Hf2TiVN4 (Cmmm), Zr replacing Hf, 25% Zr-doped by PBEsol → cell length a 6.164 angstrom, b-axis lattice constant 8.709 angstrom, lattice parameter c 3.093 angstrom, average distance from the dopant site to its 6 nearest neighbors 2.199 angstrom
In2GaSb2As (Cm), Al replacing Ga, sublattice concentration 1/6 by PBE → cell length a 14.86 angstrom, b-axis lattice constant 4.479 angstrom, lattice parameter c 6.365 angstrom, average distance from the dopant site to its 4 nearest neighbors 2.652 angstrom, lattice volume change on a per-atom basis -0.019 %
GaAlNAs (P3m1), Zn replacing Al, 25% Zn-doped by PBEsol → cell length a 3.481 angstrom, lattice parameter c 6.091 angstrom, average distance from the dopant site to its 3 nearest neighbors 2.185 angstrom, lattice volume change on a per-atom basis -0.411 %
Ge3Sn (C2/m) by PBEsol → cell length a 15.46 angstrom, b-axis lattice constant 4.158 angstrom, lattice parameter c 7.206 angstrom, crystallographic density D_x 5.439 g/cm³, average nearest-neighbor distance 2.509 angstrom, angle β between the conventional lattice vectors a and c 117.4 deg
WSeTe, Cl replacing Se in a sheet, sublattice concentration 1/12 by r2SCAN → cell length a 3.444 angstrom, thickness between the outermost atoms 3.467 angstrom, average distance from the dopant site to its 3 nearest neighbors 2.524 angstrom, relative variation of the area per atom 0.573 %
YSc2N3 (P-3m1) by PBEsol → cell length a 3.256 angstrom, lattice parameter c 7.974 angstrom
Hf2ZrS6 (R-3) by PBE+D3(BJ) → cell length a 6.252 angstrom, lattice parameter c 17.23 angstrom, crystallographic density D_x 5.471 g/cm³, average nearest-neighbor distance 2.538 angstrom, mean layer spacing 5.742 angstrom
TaWS2Se2 (P3m1), Cr replacing Ta, sublattice concentration 1/4 by PBE+D3(BJ) → cell length a 3.266 angstrom, lattice parameter c 12.35 angstrom, average distance from the dopant site to its 6 nearest neighbors 2.429 angstrom, lattice volume change on a per-atom basis -1.614 %
orthorhombic MgGeN2 (Pna21) by PBE → cell length a 5.554 angstrom, b-axis lattice constant 6.666 angstrom, lattice parameter c 5.228 angstrom, crystallographic density D_x 4.288 g/cm³, average nearest-neighbor distance 1.931 angstrom, shortest nearest-neighbor distance 1.871 angstrom; vs lab value: a = 5.502, b = 6.625, c = 5.184 Å (293 K, powder XRD, on the paper's own axes), density = 4.41 g/cm³ (X-ray density, X-ray powder diffraction)
RuFe2Co3 (P4/mmm) by PBEsol → cell length a 2.726 angstrom, lattice parameter c 9.070 angstrom, crystallographic density D_x 9.595 g/cm³, average nearest-neighbor distance 2.422 angstrom, Co–neighbour distance averaged over the 12 closest atoms 2.543 angstrom
WTiTe4 (P-6m2), Sb substituting for Te (next to 3 W), 1 in 16 by rev-vdW-DF2 → cell length a 3.636 angstrom, lattice parameter c 13.64 angstrom, average distance from the dopant site to its 3 nearest neighbors 2.770 angstrom, lattice volume change on a per-atom basis -0.549 %
Ga4AlP2As3 (R3m) by LDA → cell length a 3.914 angstrom, lattice parameter c 47.89 angstrom, crystallographic density D_x 4.645 g/cm³, average nearest-neighbor distance 2.383 angstrom, shortest nearest-neighbor distance 2.345 angstrom